First-principles data

crystal	symmetry	theory	remark	volume [Å³/atom]	expt.
MoTaAs$_{4}$	P1, No. 1	PET-OMAD-S (machine-learned potential)	-	17.1	-
ε-tantalum(III) nitride	P-62m, No. 189	DFT-PBEsol	-	11.2	volume = 11.34 Å³/atom (diffraction)
ZrSSe	C2/m, No. 12	r2SCAN+D3(BJ)	-	24.2	-
AlMnBi$_{2}$O$_{6}$	R3, No. 146	DFT-PBEsol	-	11.6	-
zinc-blende Si$_{0.5}$Ge$_{0.5}$	-	DFT-PBE	-	21.9	-
barium lead oxide (BaPbO$_{3}$)	Imma, No. 74	DFT-r2SCAN	-	15.8	volume = 15.44 Å³/atom (diffraction)
rock-salt sodium bromide	Fm-3m, No. 225	DFT (LDA)	-	24.1	volume = 26.64 Å³/atom (diffraction)
ordered Zn$_{0.75}$Cd$_{0.25}$Se	P-43m, No. 215	Stillinger-Weber (force field)	-	23.9	-
Ti$_{2}$CN	R-3m, No. 166	DFT (LDA)	-	9.4	-
ordered Cs$_{0.5}$Rb$_{0.5}$H	P4/mmm, No. 123	PBE+D3	-	29.8	-
CdZnV2O7	C2	DFT-PBE	-	13.5	-
Al$_{2}$InScO$_{6}$	R3, No. 146	MACE-MPA-0 (machine-learned potential)	-	10.6	-
PtRuNb$_{2}$	P4/mmm, No. 123	PET-OMat-S (machine-learned potential)	-	16.3	-
SnZnNa$_{2}$O$_{4}$	C2/m, No. 12	SevenNet-0 (machine-learned potential)	-	11.9	-
cubic argentous oxide	-	DFT-PBEsol	-	17.5	volume = 17.98 Å³/atom (diffraction)
AlN	Fm-3m	r2SCAN+rVV10	-	8.2	AlN (P63mc): volume = 10.43 Å³/atom (diffraction)
NbTiSi$_{4}$	P2$_{1}$/m, No. 11	PET-MAD-S 1.6 (machine-learned potential)	-	14.4	-
ordered Ge$_{0.25}$Si$_{0.75}$	Pmma, No. 51	DFT-r2SCAN	-	20.7	-
yttrium trichloride (YCl$_{3}$)	Pm-3m, No. 221	PET-MAD-S 1.6 (machine-learned potential)	-	36.6	YCl3 (C2/m): volume = 31.05 Å³/atom (diffraction)
Ca3SnTe4	Pm-3m	DFT-PBEsol	doubtful	31.5	-
Ti$_{2}$PbBaO$_{6}$	Amm2, No. 38	DFT-PBEsol	-	12.6	-
ordered ZnS$_{0.25}$Se$_{0.75}$	R3m, No. 160	SevenNet-l3i5+D3(BJ) (machine-learned potential)	-	21.9	-
β-trisilicon tetranitride	-	DFT-PBEsol	-	10.5	volume = 10.39 Å³/atom (200 K, diffraction)
ZnSiN2	P3m1	PET-MAD-S 1.6+D3(BJ) (machine-learned potential)	-	10.3	-